At the PBE+U level, Sr3B2Mn3O12 (P-62m) shows a volume of 11.9 Å³/atom.
According to MACE-MPA-0 (machine-learned potential), HGaO<sub>2</sub> (P2<sub>1</sub>3) has a volume of 7.7 Å³/atom. In the lab, HGaO2 (Pnma) shows a volume of 8.22 Å³/atom (293 K, diffraction).
At the SevenNet-l3i5+D3(BJ) (machine-learned potential) level, cubic perovskite potassium magnesium fluoride (Pm-3m) shows a volume of 12.9 Å³/atom. Experiment gives it a volume of 12.67 Å³/atom (diffraction).
According to LDA, Pb<sub>3</sub>SnTi<sub>2</sub>O<sub>9</sub> (Cm) has a volume of 12.4 Å³/atom.